* c-BN, +1.2% shear strain between [110] and [001]: HSE06 calculated band gap 5.78 eV; vs expt.: unstrained BN (cubic, F-43m): band gap = 6.4 eV
* Mn$_2$AlB$_2$ MAB phase, +2.4% biaxial strain in the (001) plane, other dimensions held: TASK calculated band gap 0.00 eV; vs expt.: unstrained Mn2AlB2 (Cmmm): band gap = 0 eV (metallic, no gap)
* BaFe$_4$O$_7$ (P6$_3$/m, hexagonal), +1.5% uniaxial strain along [1-100]: PBEsol+DMFT (remark: not the ground state) calculated band gap 3.64 eV
* SnHg5SeTe5 (Pm): HSE06 calculated band gap 0.00 eV
* Ag$_2$CdGeS$_4$ (I$\bar{4}$2m, tetragonal): HSE06 calculated band gap 1.71 eV; vs expt.: Ag2CdGeS4 (orthorhombic, Pna2_1, Pna21): band gap = 2.32 eV
* B20 PtAl (P213), +1.5% uniaxial strain along [110], other dimensions held: r2SCAN+SOC calculated band gap 0.00 eV; vs expt.: unstrained PtAl (P213): band gap = 0 eV (a metal, no gap)
* Ga2AlN2P (P3m1), at 20 GPa: HSE06 calculated band gap 0.00 eV
* CoCu$_3$ (Pm$\bar{3}$m, cubic), spins tetrahedral: r2SCAN calculated band gap 0.00 eV
* SO$_3$ (P2$_1$/c, monoclinic), +6.75% shear strain between [001] and [010]: HSE06+D3(BJ) calculated band gap 7.50 eV
* C6H3F3 (C2/c): r2SCAN0 calculated band gap 6.47 eV
* Pd8Al (C2/m), on the lattice of Au8Al: BLYP calculated band gap 0.00 eV
* CaAu$_5$Ga$_2$ (Immm, orthorhombic): HSE06 calculated band gap 0.00 eV
* Cu2Se3 (Cmcm), +2.4% biaxial strain in the (010) plane, other dimensions held: rev-vdW-DF2 calculated band gap 0.00 eV
* InGa$_2$NAsP (Pm, monoclinic): vdW-DF2 calculated band gap 0.00 eV
* PNO (Cc): PBEsol calculated band gap 5.00 eV
* Ta$_5$W$_3$N$_6$ (C2/m, monoclinic): HSE06 calculated band gap 0.00 eV
* Co$_6$PdPt$_3$Ni$_4$ (P1, triclinic): PBEsol calculated band gap 0.00 eV
* ZnAl$_2$Te$_4$ (P$\bar{4}$2m, tetragonal): HSE06 calculated band gap 2.35 eV
* Gd2S3-type Sc$_2$O$_3$: mBEEF calculated band gap 3.06 eV; vs expt.: Sc2O3 (cubic, Ia-3): band gap = 6.0 eV
* Y$_2$NiZnO$_6$ (R$\bar{3}$, rhombohedral), on the lattice of Y2PdZnO6: DD-RSH-CAM calculated band gap 3.11 eV
* Ba3SrGe2O6 (P-3m1), +2% biaxial strain in the (10-10) plane, other dimensions held: HSE06 calculated band gap 3.05 eV
* Cs$_4$MgAs$_2$ (R$\bar{3}$m, rhombohedral): LAK calculated band gap 0.65 eV
* Pb$_5$ZnSe$_6$ (C2/m, monoclinic): HSE06 calculated band gap 1.25 eV
* In$_2$GaBNP$_3$ (P1, triclinic), +2% biaxial strain in the (010) plane: evGW@r2SCAN calculated band gap 0.67 eV
* TiRuNiSi$_3$ (Pm, monoclinic): HSE06 calculated band gap 0.00 eV
* Zr3PtNiCuAl3 (P-6): HISS calculated band gap 0.00 eV
* Sc$_2$NiGa$_2$ (Amm2, orthorhombic): vdW-DF3-opt1 calculated band gap 0.00 eV
* SnGe$_2$SeTe$_2$ (Cm, monoclinic), -0.75% uniaxial strain along [010]: HSE06@PBE calculated band gap 0.54 eV
* YSc$_2$Pd$_3$ (P4/mmm, tetragonal): rev-vdW-DF2 calculated band gap 0.00 eV
* ScBiO$_3$ (Cc, monoclinic), at 10 GPa: HSE06 calculated band gap 3.60 eV
* ordered Sn$_{0.5}$Ge$_{0.5}$S$_2$, sheet, on the lattice of SnGeSe4: HSE06 calculated band gap 1.87 eV
* ordered Ta$_{0.2}$Nb$_{0.8}$Ru (P2/m, monoclinic), +2.4% uniaxial strain along [001], other dimensions held: PBEsol calculated band gap 0.00 eV